Simulation summary

Compound & Space group & Case & Theory & Remark & Result & lab value \\
\hline
MgPb4S3Se2 & Cm & +4.5% shear strain between [001] and [010] & DFT-r2SCAN & - & direction-averaged hole mass m_h (harmonic mean) 0.236 m₀; strain energy per atom 6.118 meV atom⁻¹; stress in shear 1.554 GPa & - \\
Ti4C3N & R-3m & +1.5% biaxial strain in the (0001) plane & DFT-PBE & - & lattice parameter along the a axis 3.096 Å; unit-cell parameter c 29.64 Å; density 4.890 g/cc; average nearest-neighbor distance 2.155 Å; shortest Ti–neighbor distance in the first coordination shell 2.139 Å; distance from Ti to its farthest first-shell neighbor 2.200 Å & - \\
BaFe2P2I2 & Immm & spins alternating (110) planes & DFT-PBEsol & - & theoretical band gap 0.37 eV & - \\
PbSc2SnO6 & P4/mmm, tetragonal & - & PET-OMat-S (machine-learned potential) & - & volume per atom 13.8 Å^3/atom & - \\
Cr2OSeI2 & Pmm2, orthorhombic & lattice parameters set to Cr2OSI2 values & r²SCAN+rVV10 & - & total magnetic moment per atom 1.00 μ_B/atom & - \\
cubic perovskite cesium triiodogermanate & - & - & DFT-r2SCAN & - & volume per atom 41.7 Å^3/atom & CsGeI3 (R3m): volume 42.79 Å³/atom (293 K, diffraction) \\
Y4As2S3 & P-6m2, hexagonal & - & PET-MAD-S 1.6+D3(BJ) (machine-learned potential) & - & E_f -1.95 eV per atom & - \\
Mg3ZnO4 & R-3m, rhombohedral & - & PBE+D3(BJ) & - & volume per atom 9.4 Å^3/atom & - \\
Pd4Se3S5 & R3 & -0.8% biaxial strain in the (0001) plane & MS2 & - & theoretical band gap 0.00 eV & - \\
AlBNAs & R3m, rhombohedral & under biaxial strain of -2.25% in the (0001) plane & DFT-PBE & - & frequency of the lowest Γ-point optical mode (negative values denote imaginary frequencies) 156.9 cm⁻¹ & - \\
SrCdSnH2 & P3m1, trigonal & - & DFT-r2SCAN & - & bulk modulus K 39 GPa & - \\
Co3PdB2 & Fmm2 & +1.5% uniaxial strain along [001] & PET-OMat-S (machine-learned potential) & - & strain energy per atom 1.502 meV atom⁻¹; σ (uniaxial, tension positive) 3.382 GPa & - \\
Mg3Zn5O8 & P3m1, trigonal & P3m1 ordering, 12% unlike pairs & HSE03 & - & theoretical E_g^dir 2.609 eV & - \\
Mn3Zn2Al & P4/mmm, tetragonal & - & DFT-PBEsol & - & total magnetic moment per atom 1.40 μ_B/atom & - \\
AgCu3Ni2Sn2 & Pm, monoclinic & under biaxial strain of +2% in the (001) plane & DFT-PBE & - & mean density of states in a window of roughly ±0.2 eV centred on E_F 0.443 states/eV per atom & - \\
SbB5N6 & R32, rhombohedral & - & PBE+D3 & doubtful & mean density of states in a window of roughly ±0.4 eV centred on E_F 0.358 states/eV per atom & - \\